Simulation summary

According to GGA-PBEsol, substitutional Ag on the Co site in cesium cobalt trichloride (space group P6₃/mmc, hexagonal) (sublattice concentration 1/6) has a N(E) within ~0.4 eV of E_F of 0.671 states/eV per atom, a DOS spin polarization near E_F of -65.67 %, a net μ_spin per cell of 15.99 μ_B and a largest local spin magnetic moment μ_spin of 2.525 μ_B.
According to r²SCAN, a (0001) film of Co3Zn2Ge2 (about 13 Å thick (on the ordered crystal's own axes), with Cd for the outermost Zn) has a work function φ of 3.84 eV.
According to r²SCAN, substitutional vanadium on the Mn site in EuCu₃Mn₄O₁₂ (space group Im3̄, cubic) (sublattice concentration 1/8) (remark: not the ground state; doubtful) has a substitution energy of -2.08 eV.
According to GGA-PBEsol, trimanganese silicide(100) (space group Pmmn, orthorhombic) (film 6.1 angstroms in thickness) (remark: doubtful) has a calculated band gap of 0.00 eV. In experiments on bulk Mn3Si (Fm-3m), the band gap is 0 eV (a metal, no gap).
According to TPSSh, substitutional P on the Sb site in Y₃Cu₃Sb₄ (space group I4̄3d, cubic) (sublattice concentration 1/16) has a calculated widest DOS gap near the Fermi level E_F of 0.732 eV and a calculated gap between the highest occupied and lowest unoccupied levels of 0.732 eV.
According to optB88-vdW, a neutral Pt vacancy defect (site 3 of 3) in Ca₂Pt₄CuGe₃ (space group P4̄m2, tetragonal) (30-atom simulation cell) has a N(E) within ~0.4 eV of E_F of 0.485 states/eV per atom.
At the HSE level, Rh₂CuAl (space group P4/mmm, tetragonal) shows a N(E) within ~0.4 eV of E_F of 0.590 states/eV per atom.
At the GGA-PBEsol level, Mn₃CoFe₆Ni₆ (space group I4mm, tetragonal) shows a net magnetic moment μ of 1.66 μB per atom.
According to optPBE-vdW, AgCuAl₃(101̄0) (space group P3̄m1, trigonal) (film 11.0 angstroms in thickness) has a work function φ of 4.62 eV.
At the GGA-PBEsol level, Ge substituting for In in ScInMn2O6 (space group R3) (1 in 4) shows a substitution energy of 0.71 eV.
At the HSEsol level, substitutional Sb on the Ge site (8-fold site) in Ca₂ScPd₄Ge₃ (space group P4̄m2, tetragonal) (with 16.7% antimony) shows a N(E) within ~0.4 eV of E_F of 0.413 states/eV per atom.
According to r²SCAN, Pt14BiSi20 (space group P1) (far pair) (remark: doubtful: the cells may differ in a second way, such as a distortion that only some of them made, so their differences needn't come from the stated change) has a pair binding energy (negative = bound) of -0.210 eV.